formula; symmetry; system; method; volume [Å^3/atom]; experimental value
Mg2GeSiP4; I-4, No. 82; -; DFT-LDA; 20.9; -
Zr2HfN; P63/mmc, No. 194; -; r²SCAN; 17.9; -
β1-Cu3Al; -; +1.5% uniaxial deformation along [111]; BLYP; 13.2; -
KRb2BiF6; R3; -; GGA-PBEsol; 21.6; KRb2BiF6 (Fm-3m): volume 20.56 Å³/atom (diffraction)
SeOCl2; P21/m, No. 11; -; r²SCAN+rVV10; 24.0; -
LaTlSe2; P63/mmc; -; SCAN; 32.2; -
Ga2AlSb3; P3m1, No. 156; -; DFT-LDA; 27.9; -
ZrTiSe4; P2/m, No. 10; -; HSE06+D3(BJ); 22.0; volume 23.13 Å³/atom (diffraction)
Cu2ZnSiSe2Te2; Fmm2, No. 42; -; PET-OMAD-S (machine-learned potential); 23.4; -
Cu2ZnSnS2Se2; C2, No. 5; -; SCAN+rVV10; 21.0; -
Zr5Cd; Cmmm, No. 65; -; SOGGA11; 23.1; -
HgZn5Se6; P3m1, No. 156; -; PET-MAD-S 1.6+D3(BJ) (machine-learned potential); 23.4; -